Formula; Space group; Case; Theory; Remark; Ionisation energy [eV]; experiment
monoclinic Cd4S2SeTe(0 1 0) slab; Cm, no. 8; 6.4-Å-thick slab; r²SCAN; -; 5.96; -
orthorhombic indium gallium arsenide (InGa2As3); Imm2, no. 44; (0 1 0) surface plane, 12.5-Å-thick slab; r²SCAN; -; 5.14; -
YN; -; (001) film, about 15 Å thick; PBEsol; -; 3.28; -
defect stannite Ga2ZnS4(1 0 1) slab; -; 9.3-Å-thick slab; PBEsol; -; 6.28; -
matlockite-type SrFBr; P4/nmm; (100) surface, 8.4 Å film; PBE; -; 6.11; -
α-GaN(10-10) slab; -; 11.0-Å-thick slab; PBEsol; -; 5.74; "GaN (P63mc): ionisation energy 7.5 eV (p-type; sum of electron affinity and band gap)"
scheelite-type YAsO4(0 0 1) slab; -; 11.1-Å-thick slab; LAK; -; 7.76; -
HfSnO4; Cmmm; (100) surface, 13.5 Å film; HSE06@PBE; -; 8.71; -
trigonal ordered AlP0.5As0.5(11-20) slab; P3m1, no. 156; 7.9-Å-thick slab; PBE+D2; -; 5.65; -
zinc-blende Si0.5Ge0.5(1 1 0) slab; -; hydrogen-terminated film, 9.8 Å thick; HSEsol; -; 4.95; -
wurtzite BN(11-20) slab; -; 12.8-Å-thick slab; PBE; -; 6.71; -
PbSn3O8; Cmmm; (010) surface, 10.4 Å film; r²SCAN+rVV10; -; 7.47; -
delafossite LaCuO2; R-3m; (11-20) surface, 9.6 Å film; HSE06; -; 4.50; -
InGa5As6; Cm; (010) surface, 18.2 Å film; PBEsol; -; 4.91; -
SnHfPtSe6; -; sheet; PBEsol; -; 5.53; -
orthorhombic ordered W0.5Mo0.5Te2; Pmma, no. 51; ultrathin sheet, 1 ML; r²SCAN; -; 4.91; -
monoclinic MnPS3; C2/m, no. 12; ultrathin sheet, number of layers: 2; HSE06; not the ground state; 6.24; -
GaAl3In2Se4S2; -; ultrathin sheet; r²SCAN; doubtful; 6.10; -
Sc4AlN5; I4/m; (110) surface, 19.6 Å film; PBEsol; -; 3.52; -
orthorhombic indium bromide (InBr); Cmcm, no. 63; ultrathin sheet, 1 ML; PBE0@PBE; -; 5.85; -
β-InSe; -; ultrathin sheet, number of layers: 2; r²SCAN+D3(BJ)-ATM; -; 5.92; -
delta-GaSe; P63mc, no. 186; ultrathin sheet, number of layers: 2; HSE06; -; 5.92; GaSe (P-6m2): ionisation energy 5.4 eV (ultraviolet photoemission in ultrahigh vacuum)
Na2Be2O3; P21/c; (001) surface, 4.9 Å film; HSE06@PBE; -; 6.03; -
stishovite (SiO2); -; (0 0 1) surface plane, 5.4-Å-thick slab; PBE; -; 7.86; SiO2 (amorphous): ionisation energy 9.4 eV
tin magnesium cadmium oxide (Sn4Mg3CdO8); -; ultrathin sheet; WC; doubtful; 5.17; -
tetragonal ordered Cs0.5K0.5F(1 1 0) slab; P4/mmm, no. 123; 11.4-Å-thick slab; r²SCAN+D3(BJ); -; 5.54; -
monoclinic Ge5C3(0 1 0) slab; Cm, no. 8; 6.7-Å-thick slab; rev-vdW-DF2; -; 4.66; -
rhombohedral PbSiC2(11-20) slab; R3m, no. 160; 6.8-Å-thick slab; PBEsol+D3(BJ); -; 3.91; -
Ge-I(1 1 1) slab; -; hydrogen-terminated film, 19.5 Å thick; r²SCAN; -; 4.46; -
tetragonal indium aluminum arsenide (In2AlAs3); I-4m2, no. 119; (1 0 0) surface plane, 8.4-Å-thick slab; PBEsol; -; 5.02; -
monoclinic ordered HfS1.5Se0.5; Cm, no. 8; ultrathin sheet, 1 ML; rVV10; -; 6.05; -
monoclinic ordered Hf0.5Zr0.5O2(0 1 0) slab; P21/m, no. 11; 5.4-Å-thick slab; PBEsol; -; 5.21; -